* B19 PtTi, (001) plane strained biaxially by +2%: SCAN+rVV10 volume 15.3 Å³ per atom; vs experiment: unstrained PtTi (Pm-3m): volume 16.26 Å³/atom (diffraction)
* Pt₂CoTi₃Ge₃ in R32: PET-OMat-S (machine-learned potential) bulk modulus 162 GPa
* Ag₄TeS₇ in P1, (001) plane strained biaxially by +1.2%: GGA-PBEsol (remark: doubtful) static dielectric constant 14.0
* IrCaNaH₆ in F-43m: LDA (remark: without LO-TO splitting) highest zone-center phonon 2054 cm⁻¹
* ScAs₃Se₆ in R3m: r2SCAN+D3(BJ) lowest optical phonon at the zone centre (negative if imaginary) 12.35 cm⁻¹
* MnFe2ZnN in P4/mmm: GGA-PBEsol density of states within about 0.2 eV of the Fermi level 0.800 states/eV per atom, spin polarisation near the Fermi level -11.41 %, shear modulus (Hill average) 118.8 GPa, Young's modulus (Hill average) 303.7 GPa, elastic constant C11 404.9 GPa, elastic constant C12 124.4 GPa
* Li₃K₂I₅ in C2/m, under +1.8% shear between [001] and [010]: GGA-PBEsol energy relative to the unstrained cell 0.249 meV/atom, shear stress 0.133 GPa
* SnSc₂P in Cmcm: LAK density of states within about 0.2 eV of the Fermi level 0.366 states/eV per atom